DFT results

Calculations on YScSi2O7 in C2 (+2.4% biaxial strain in the (001) plane) with DFT (PBEsol) yield a strain energy of 9.328 meV/atom and a direction-averaged in-plane stress σip (positive for tension) of 5.070 GPa. Calculations on Ti2W5 in Fmmm (+0.75% uniaxial strain along [001]) with EAM (force field) yield a strain energy of 0.871 meV/atom and a uniaxial stress (tension positive) of 2.282 GPa. When HfO2 (phase not stated) is measured, the band gap is 5.8 eV (approximate). With HSE06@PBE, we obtain for anatase HfO2 a calculated Eg of 6.24 eV. With DFT (PBEsol), we obtain for BaFe2S4 in P6322 (+2% uniaxial strain along [11-20], other dimensions held) an avg. NN distance rNN of 2.331 angstrom, a shortest Ba–X distance (X in the first shell) of 3.330 angstrom and a longest Ba–X distance (X = first-shell neighbor) of 3.528 angstrom. Experiment gives unstrained ZrO2 (P21/c) a volume of 11.74 Å³/atom (diffraction). Calculations on anatase-type ZrO2 (+2% biaxial strain in the (001) plane) with BLYP yield a volume of 15.2 Å³/atom. Calculations on ZrSnSe4 in Cmmm (at 1.5 GPa) with rev-vdW-DF2 yield a near-Fermi-level density of states (DOS, window half-width ≈ 0.2 eV) of 0.257 states/eV per atom. Calculations on NiPdRh4S8 in F-43m with MACE-MPA-0 (machine-learned potential) yield a polycrystalline shear modulus in the Voigt-Reuss-Hill approximation of 22.05 GPa, an E_VRH of 61.50 GPa, a C11 of 130.3 GPa, a C12 of 81.13 GPa and a C44 of 20.50 GPa. With PET-MAD-S 1.6 (machine-learned potential), we obtain for CoVSe4 in Cmmm a volume of 19.1 Å³/atom.